ordered Ge0.5Si0.5C in R3m
functional: PBEsol
volume: 11.5 Å³/atom

TiPdPtAu in I-4m2
functional: r2SCAN
volume: 15.5 Å³/atom

Hf2CuGe in P4/mmm
functional: HSEsol
volume: 17.0 Å³/atom

germanium disulfide in I-42d
functional: PBEsol
volume: 23.4 Å³/atom
lab value: volume 22.88 Å³/atom (diffraction)

RbAuSe in Cmcm
functional: PBEsol
volume: 31.9 Å³/atom
lab value: volume 31.76 Å³/atom (diffraction)

tin dioxide in P42/nmc
functional: MS-PBEl
volume: 11.7 Å³/atom
lab value: SnO2 (P42/mnm): volume 11.91 Å³/atom (diffraction)

ordered Hf0.5Zr0.5Se1.5Te0.5 in P3m1, (0001)-plane biaxial strain: -1%
functional: optPBE-vdW
volume: 27.4 Å³/atom

Si3Ge2Sn in I-4m2, -2.4% strain applied along the [001] axis
functional: PET-MAD-S 1.6 (machine-learned potential)
volume: 23.0 Å³/atom